Q: What does rVV10 give for a Sb_Se center in hexagonal WSeTe (P63mc) (1 in every 8 substituted)?
A: The theoretical max. energy gap near EF is 0.608 eV and the theoretical energy separation between the highest filled and lowest empty states is 0.000 eV.

Q: What does PBE give for the (100) orthorhombic NbTiO4 surface (Cmmm) (slab thickness = 10.0 Å)?
A: The surface energy is 0.77 J/m2.

Q: What does PBE0@PBE give for the (001) clinopyroxene magnesium metagermanate surface (slab thickness = 5.1 Å)?
A: The theoretical band gap is 5.35 eV.
As measured, bulk MgGeO3 (Pbca) has an optical gap of 5.68 eV (polycrystal, 295 K, diffuse reflectance).

Task: estimate the LDA result for a Si_As center in NaCl-type aluminum arsenide (1 in every 27 substituted) (remark: doubtful).
Answer: average DOS within approximately ±0.4 eV of the Fermi level 0.347 states/eV per atom